With HSE06 on r²SCAN geometries, we obtain for an O atom (bonded to 3 In at 2.10 to 2.27 Å) in amorphous In-Ga oxide (In:Ga = 3:1) (defect-free, quenched sample 1) (remark: such values missed their lab check; a learned potential made the glass) a quadrupole coupling C_Q of ¹⁷O of 5.12 MHz.

With B2GP-PLYP-D3(BJ)//ωB97X-D3(BJ), we obtain for gaseous OsI⁻ (quintet, anion of: osmium monoiodide) (remark: the triplet is spin-contaminated, so the true gap may differ much) an electronic energy of the triplet relative to the quintet of 0.65 eV.

Calculations on gaseous Hf(NH2)2 (name: diamidohafnium) with CCSD(T)//ωB97X-D3(BJ) (remark: not checked against measurements; the spin-orbit correction may lower a closed shell slightly too much; more diffuse functions might bind the anion more) yield an adiabatic electron affinity of 0.11 eV.

With transition-state theory with Eckart tunneling on r²SCAN-D4//ωB97X-D3(BJ), we obtain for the homogeneous gas-phase protolytic reaction between RhCl(CO)₂ and N₂H₄ producing Rh(NH₂NH)(CO)₂ and HCl (remark: the same calculation in ωB97M-V missed its lab check on rates; overstated, as the saddle lies below the reactants; the pair may be trapped as a complex) a log10 of the rate constant in cm³ molecule⁻¹ s⁻¹ (100 °C, high-pressure limit) of -9.4, a log10 of the rate constant in cm³ molecule⁻¹ s⁻¹ (200 °C, high-pressure limit) of -9.6, a log10 of the rate constant in cm³ molecule⁻¹ s⁻¹ (300 °C, high-pressure limit) of -10.3 and a log10 of the rate constant in cm³ molecule⁻¹ s⁻¹ (400 °C, high-pressure limit) of -11.0.

With RPBE on rescaled PBEsol geometries, we obtain for the (210) surface of NiAl (space group Pm-3m) (unreconstructed, vicinal to (110), second lowest-energy edge termination in PBEsol at midway chemical potentials, whose least coordinated atom is Ni with 8 neighbours, with 0.5 fewer Al atoms per period than the crystal and its terraces would have) (remark: not checked against measurements) a work function of 4.40 eV. Experiment gives NiAl (Pm-3m) a work function of 4.8 eV (single crystal, (110) face).

Calculations on gaseous MoO2Cl2(NMe3) (name: dichlorodioxo(trimethylamine)molybdenum) with ωB97X-D3(BJ) yield a Mo-O distance (center to ligand) of 1.669 Å, a shortest Mo-Cl distance (center to ligand) of 2.285 Å, a longest Mo-Cl distance (center to ligand) of 2.327 Å, a Mo-N distance of 2.338 Å, a Cl-Mo-Cl angle of 90 degrees and a smallest Cl-Mo-N angle of 81 degrees.

Calculations on an N atom (in C3H9HfNO; bonded to 2 C and Hf) of the adsorbed product of the step (O)2Hf(NEtMe)2* + H2O → (O)2Hf(NEtMe)(OH)* + HNEtMe (earlier: Hf(NEtMe)4 binds at O-H and loses NEtMe as HNEtMe, then the grafted group loses NEtMe as HNEtMe to another O-H) on hydroxylated (-111) surface of monoclinic HfO₂ with 2.3 terminal and 2.3 bridging OH groups per nm² (adsorbate coverage of 0.76 per nm²) with r²SCAN ΔSCF on r²SCAN+rVV10 geometries (remark: not checked against measurements; the product may have lower forms) yield a core-level N 1s binding-energy shift (relative to N bonded to 2 C and Hf in gaseous Hf(NEtMe)4) of -0.08 eV, an initial-state part of the N 1s shift (relative to N bonded to 2 C and Hf in gaseous Hf(NEtMe)4) of 0.62 eV and a final-state (screening) part of the N 1s shift (relative to N bonded to 2 C and Hf in gaseous Hf(NEtMe)4) of -0.70 eV.

With transition-state theory on HSE06-D3(BJ)//r²SCAN+rVV10, we obtain for RuO4 adsorbed on a full inhibitor layer of benzenethiol (bound by PhSH + NH2* → C6H5S* + NH3; 3.4 per nm²) on amorphous Si₃N₄ with 4.3×10¹⁴ cm⁻² NH₂ and 4.3×10¹⁴ cm⁻² NH (simulation cell cross-section 1.16 nm²) (remark: not checked against measurements; one patch of a glass that a learned potential made; the slab has a lower form; with estimated vibrations) a Arrhenius activation energy of molecular desorption (250 °C) of 0.25 eV, a log10 of the rate constant of molecular desorption in s⁻¹ (150 °C) of 12.4 and a log10 of the rate constant of molecular desorption in s⁻¹ (250 °C) of 13.0.

Calculations on the reaction Si-O + H2O → Si-OH + H-O of one molecule with one Si-O bond in amorphous SiOCN with 11% H (modelled as Si40O40N18C10H14) (at one 1.67 Å bond picked for a low product, with the attacked Si bonded to 3 O and 1 C, and the leaving O to 2 Si at an angle of 172° to the bond) with PBE0-D3(BJ) on r²SCAN+rVV10 geometries (remark: not checked against measurements; the glass is a bond-switching model) yield an energy of the molecule beside the bond before it reacts (relative to the free gas and the empty glass) of -0.58 eV.

Calculations on brittle cleavage parallel to the (100) crystallographic plane of molybdenum (Mo) (space group Im-3m) (cleaved between atomic layers spaced 1.58 Å apart) with RPBE on rescaled r²SCAN geometries (remark: not checked against measurements; may be of another magnetic state) yield a relaxed work of separation (both faces together, in the 1×1 cell) of 6.07 J/m², a rigid work of separation (both faces together, unrelaxed) of 6.63 J/m² and a peak traction (in rigid separation, estimated at r2SCAN's peak opening) of 37.8 GPa.

Calculations on MeOH adsorbed on hydroxylated anatase TiO2(001), with 4.7 terminal OH per nm² (intact molecule, surface coverage 0.78 nm^-2) with rev-vdW-DF2//r²SCAN+rVV10 (remark: not checked against measurements; the real surface's reconstruction is left out) yield an adsorption energy (negative if bound) of -0.82 eV.

Calculations on F on N's site in wurtzite GaN (space group P63mc) (net spin 0 μB at charge +2 and 1 μB at charge +1) with DD-r²SCAN (remark: one charge is never the lowest (negative U)) yield a transition level above valence band (+2/+1) of 3.11 eV and a transition level below conduction band (+2/+1) of 0.58 eV.

Calculations on the aqueous half-reaction [Ti(OH)(H2O)5]³⁺ + H⁺ + e⁻ ⇌ [Ti(H2O)6]³⁺ with ωB97M-V/SMD//B3LYP-D4 with no outer waters (remark: this method missed its lab check; the method's mean absolute error on like measurements is 0.49 V) yield a standard reduction potential vs SHE of 1.02 V.

Calculations on the etch step (*Si)(*SiH)2Si(OH) + HF(g) → (*Si)(*SiH)SiF(OH) + *SiH2 (HF breaking the Si-Si chain bond) on H-terminated Si(110) (one H per surface Si atom) (supercell cross-section 1.25 nm²) with HSE06-D3(BJ)//r²SCAN+rVV10 with a ωB97M-V cluster correction (remark: not checked against measurements) yield an adsorption energy before reaction (negative if bound) of -0.42 eV and a reaction energy (from the separated reactants to the product) of -0.32 eV.

Calculations on the etch step (*Ge)SiH2F + H(g) → *Ge• + SiH3F(g) (H• breaking the last Si-Ge back bond, from the Si side) on H-terminated Ge(111) (one H per surface Ge atom) (supercell cross-section 1.25 nm²) with RPBE//r²SCAN+rVV10 (remark: r2SCAN+rVV10 missed its lab check on barriers; no saddle was found; semilocal DFT tends to lower or remove radicals' barriers; the barrier from the intact adsorbed state is unknown) yield an overall barrier (largest rise from any state to a later one, desorption included) of 0.00 eV.

With DLPNO-CCSD(T)/CBS//B3LYP-D4 plus ωB97M-V/SMD solvation, we obtain for the aqueous cleavage of the Si-Si bond of Si(OH)3-SiH3 (a cluster model of silicon) by water (2 further explicit waters, in pure water, associative path) (remark: this method missed its lab check; a structure keeps a stray imaginary mode) a Gibbs energy of the third intermediate relative to the separated reactants (with the bond broken and a new group on the center, 25 °C) of 102.5 kJ/mol.

With ωB97X-D3(BJ), we obtain for the pre-reaction adduct for gas-phase formation of W(NH₂)Cl₄ and SiCl(NH₂)₃ from WCl₅ and Si(NH₂)₄ (doublet; second reactant: a molecular model of an amino group; surface modeled: silicon nitride) a Si-Cl distance (bond that the reaction forms) of 3.48 Å and a Si-Cl Mayer bond order (bond that the reaction forms) of 0.05.

With TASK, we obtain for interstitial H near the interface of amorphous HfO2 on amorphous In2O3 (3.0 Å into the amorphous HfO2 from interface 2, bonded to 1 O at charge +1, bonded to 3 Hf at charge -1) (remark: one site in one model; one charge is only metastable; not converged with the cell's size; the same calculation in HSE06 missed its lab check) a transition level above valence band of amorphous In2O3 (+1/-1) of 3.02 eV.

Calculations on a Cl atom (in Cl3H2HfO3Sn; bonded to Hf; accepting an H bond from O; one of 3 alike) of the adsorbed product of the step Sn-O-H* + HfCl4 → Sn-O-HfCl3* + HCl (earlier: SnCl4 binds at O-H and loses Cl as HCl, then H2O replaces the grafted group's Cl with OH, releasing HCl (three times)) on hydroxylated α-cristobalite SiO₂(101) (single silanols, 4.9 OH/nm²) (adsorbate coverage of 0.61 per nm²) with r²SCAN ΔSCF on r²SCAN+rVV10 geometries (remark: not checked against measurements; the product may have lower forms) yield a core-level Cl 2p3/2 binding-energy shift (relative to Cl bonded to Hf in gaseous HfCl4) of -1.29 eV, an initial-state part of the Cl 2p3/2 shift (relative to Cl bonded to Hf in gaseous HfCl4) of -0.62 eV and a final-state (screening) part of the Cl 2p3/2 shift (relative to Cl bonded to Hf in gaseous HfCl4) of -0.67 eV.

Calculations on acid hydrolysis of the Si–N bond of Si(OH)₂-NH in the Si(OH)₂NH(SiH₂NH) ring (silicon nitride cluster model) with H₃O⁺ in aqueous solution (1 M etchant, 3 more waters treated explicitly, associative channel) with DLPNO-CCSD(T)/CBS//B3LYP-D4 plus ωB97M-V/SMD solvation (remark: this method missed its lab check) yield a Gibbs energy of the reactant complex relative to the separated reactants (25 °C) of 0.5 kJ/mol, a Gibbs energy of the first transition state relative to the separated reactants (Si-O forms, 25 °C) of 6.2 kJ/mol, a Gibbs energy of the first intermediate relative to the separated reactants (adduct, 25 °C) of -29.0 kJ/mol, a Gibbs energy of the second intermediate relative to the separated reactants (adduct, 25 °C) of -28.9 kJ/mol and a Gibbs energy of the product complex relative to the separated reactants (25 °C) of -111.8 kJ/mol.

Calculations on the intrinsic-type stacking fault on the (111) plane of indium arsenide (InAs) (space group F-43m) (3% tensile strain normal to the plane, including the work done against the constant normal stress) with r2SCAN yield an expansion normal to the fault of 0.007 Å and a step in an electron's potential energy across the fault (going towards the cation face) of 0.018 eV.

Calculations on the gas-phase ion-pair formation e⁻ + HfEtCl3 → HfCl3⁻ + C2H5⁺ + e⁻ with r²SCAN-D4//ωB97X-D3(BJ) (remark: not checked against measurements) yield a thermochemical threshold energy at 0 K of 10.16 eV.

With r²SCAN-D4//ωB97X-D3(BJ), we obtain for the gas-phase dissociative ionization e⁻ + MoCl5(NMe3) → MoCl4(NMe3)⁺ + Cl + 2 e⁻ (remark: not checked against measurements) a thermochemical threshold energy at 0 K of 9.76 eV.

Calculations on the gas-phase dissociative ionization e⁻ + BH2(NEtMe) → BH2 + NEtMe⁺ (rearranged) + 2 e⁻ with B2GP-PLYP-D3(BJ)//ωB97X-D3(BJ) (remark: not checked against measurements) yield a thermochemical threshold energy at 0 K of 10.73 eV.

Calculations on the gas-phase ion-pair formation e⁻ + Mo(OEt) → Mo⁺ + OEt⁻ + e⁻ with B2GP-PLYP-D3(BJ)//ωB97X-D3(BJ) (remark: not checked against measurements) yield a thermochemical threshold energy at 0 K of 8.51 eV.

Calculations on ZrPd intermetallic (space group Cmcm) (r²SCAN meta-GGA geometry, axes labelled b, c, a from longest to shortest) with LAK + Boltzmann transport with a constant relaxation time (remark: the same calculation in r2SCAN missed its lab check on Hall coefficients for a constant mean free path; the lattice has imaginary phonons at 295 K in one or more functionals) yield an ordinary weak-field Hall coefficient at 295 K (negative if electron-like) (field along a) of -7.09 ×10⁻¹⁰ m³/C, an ordinary weak-field Hall coefficient at 295 K (negative if electron-like) (field along b) of -0.081 ×10⁻¹⁰ m³/C, an ordinary weak-field Hall coefficient at 295 K (negative if electron-like) (field along c) of -4.48 ×10⁻¹⁰ m³/C and an ordinary weak-field Hall coefficient at 295 K (negative if electron-like) (averaged over directions) of -3.88 ×10⁻¹⁰ m³/C.

With RPBE, we obtain for iridium (Ir) (remark: not checked against measurements) a ballistic conductance per area (across the (001) plane) of 2.00 ×10¹⁵ S/m², a ballistic conductance per area (across the (110) plane) of 1.99 ×10¹⁵ S/m², a ballistic conductance per area (across the (111) plane) of 1.88 ×10¹⁵ S/m² and a ballistic conductance per area (mean over all planes) of 1.99 ×10¹⁵ S/m².

With r²SCAN+rVV10, we obtain for a shorted capacitor of polar (Pca21) Hf0.5Zr0.5O2 (111) between Ru(0001) electrodes (6 cation planes thick, ordered alloy, hcp Ru strained to fit the film, abrupt single-domain model, polarization counted from cubic fluorite, with 1/2 N added for each outermost cation at its top interface, polarized toward the top interface) (remark: the same calculation in HSE06 missed its lab check) an electron barrier (interface that the polarization points away from) of 1.87 eV, an electron barrier (interface that the polarization points toward) of 2.16 eV, a hole barrier (interface that the polarization points away from) of 2.72 eV and a hole barrier (interface that the polarization points toward) of 2.43 eV.

Calculations on an isolated Ge⁰–Tl⁰ atom pair (lowest electronic state found, unrestricted calculation) with scalar-relativistic LDA (remark: unlike r2SCAN's) yield a net number of unpaired spins (0.35 Å apart) of 3 and a net number of unpaired spins (2 Å apart) of 1.

With RPBE on rescaled r²SCAN geometries, we obtain for a free-standing 0.44 nm diameter [111] nanowire of ZrN (space group Fm-3m) (10 atoms per repeat, as Zr5N5, 300 K, current along the wire) (remark: not checked against measurements; gapped, so only thermal carriers conduct and the value is very unsure) a ballistic conductance of 0.0017 G₀, a ballistic conductance per cross-sectional area of 0.0009 ×10¹⁵ S/m², a ratio to the bulk's ballistic conductance per area of 0.0007 and a ratio to the bulk's conductivity (at the same constant relaxation time) of 0.0001.

Calculations on dissociative electron attachment to gas-phase HC₃N forming CN⁻ and C₂H (parent molecule: cyanoacetylene) with B2GP-PLYP-D3(BJ)//ωB97X-D3(BJ) (remark: not checked against measurements) yield a thermochemical threshold energy at 0 K of 2.86 eV.

With r2SCAN, we obtain for an O atom (bonded to 3 In; to 3 In and 1 Zn without the defect; 3.31 Å from the defect) at an O vacancy holding one H (charge -1; as H on metal; the missing O was bonded to 1 In and 2 Zn; nearest metals Zn at 1.9 Å, Zn at 2.2 Å, In at 2.4 Å, In at 2.8 Å and Zn at 3.1 Å) in amorphous mixed oxide of indium, gallium and zinc in the atomic proportions 2:1:3 (remark: such values missed their lab check; a learned potential made the glass; it may ionize in a larger cell; metals trap two of the electrons, and in HSE06 such forms are almost never as stable as charge +1) a quadrupole coupling C_Q of ¹⁷O of 4.58 MHz and a field-gradient asymmetry η of 0.47.